{"formula": "orthorhombic nickel monosilicide", "sg": "Pnma", "case": "under uniaxial strain of +1% in the [010] direction, other dimensions fixed", "xc": "SevenNet-0 (machine-learned potential)", "E_strained − E_unstrained [meV/atom]": 0.670, "tension-positive uniaxial stress [GPa]": 1.767}
{"formula": "orthorhombic HfTa2C3", "sg": "Immm", "xc": "DFT-r2SCAN", "density of states within about 0.2 eV of the Fermi energy [states/eV per atom]": 0.261}
{"formula": "β-MnO2", "sg": "P42/mnm", "case": "-1% biaxial strain in the (001) plane", "xc": "PET-OMat-S (machine-learned potential)", "E_strained − E_unstrained [meV/atom]": 2.080, "average in-plane stress (tensile positive) [GPa]": -3.473}
{"formula": "ordered GeS0.5Se0.5", "case": "ultrathin sheet, isotropic in-plane strain of +4.8%", "xc": "PET-MAD-S 1.6 (machine-learned potential)", "remark": "doubtful: it relaxed to a cell whose proportions differ from the given one's by over 8%", "softest optical mode frequency at q = 0 (negative if unstable) [cm-1]": 90.31}
{"formula": "hexagonal Na3Sb", "sg": "P63/mmc", "case": "-0.8% biaxial strain in the (0001) plane", "xc": "PET-OMAD-S (machine-learned potential)", "remark": "without LO-TO splitting", "highest optical phonon frequency at Γ [cm-1]": 198}
{"formula": "β-tin elemental silicon", "sg": "I41/amd", "xc": "DFT-PBE", "polycrystalline longitudinal sound velocity [km/s]": 7.693, "speed of sound (shear waves, polycrystal) [km/s]": 4.220, "elastic-constant Debye temperature TD [K]": 562.7, "lab value": "Si (Fd-3m): longitudinal speed of sound = 9 km/s (anisotropic); Si (cubic, Fd-3m): transverse speed of sound = 5.3 km/s; Si (diamond, Fd-3m): Debye temperature = 650 K (0 K)"}
{"formula": "orthorhombic TiMoSi4", "sg": "F222", "xc": "DFT-PBE", "maximum distance from Ti to its first-shell neighbors [angstrom]": 3.201}
{"formula": "orthorhombic TiNbRu4NiAl3", "sg": "Amm2", "xc": "DFT-PBE", "remark": "doubtful: it includes the strain energy of another functional's geometry", "enthalpy of formation [eV/atom]": -0.6}
{"formula": "tetragonal InGaSeTe", "sg": "P4/mmm", "xc": "PET-OMAD-S (machine-learned potential)", "softest optical mode frequency at q = 0 (negative if unstable) [cm-1]": -70.78}
{"formula": "tetragonal Ba2TaOsO6", "sg": "P4/mmm", "xc": "DFT (LDA)", "density of states within about 0.2 eV of the Fermi energy [states/eV per atom]": 0.395}
{"formula": "rhombohedral ordered PbS0.5Se0.5", "sg": "R-3m", "xc": "DFT-PBE", "unit-cell edge length a [angstrom]": 4.322, "lattice constant c [angstrom]": 21.18, "calculated density [g cm⁻³]": 7.642, "mean distance to the closest neighbouring atom [angstrom]": 3.037}
{"formula": "trigonal WMoSi2C4", "sg": "P3m1", "case": "P3m1 ordering, 30% unlike pairs", "xc": "DFT-PBEsol", "mean atomic volume [Å³ per atom]": 11}
{"formula": "akimotoite (magnesium metasilicate)", "xc": "DFT-PBE", "mean atomic volume [Å³ per atom]": 9, "lab value": "volume = 8.75 Å³/atom (diffraction)"}
{"formula": "ScAl5N6", "sg": "P3m1", "xc": "PET-OMat-S (machine-learned potential)", "VRH shear modulus G [GPa]": 92.68, "polycrystalline Young's modulus (Hill) [GPa]": 237.0, "elastic stiffness c11 [GPa]": 329.3, "elastic stiffness c12 [GPa]": 117.4, "elastic stiffness c13 [GPa]": 102.0, "elastic stiffness c33 [GPa]": 306.4}
{"formula": "delta-tungsten mononitride", "sg": "P-6m2", "xc": "DFT-PBE", "softest optical mode frequency at q = 0 (negative if unstable) [cm-1]": 450.3}
{"formula": "tetragonal HgGaAlTe4", "sg": "I-4", "xc": "PET-OMAD-S (machine-learned potential)", "elastic stiffness c44 [GPa]": 24.49}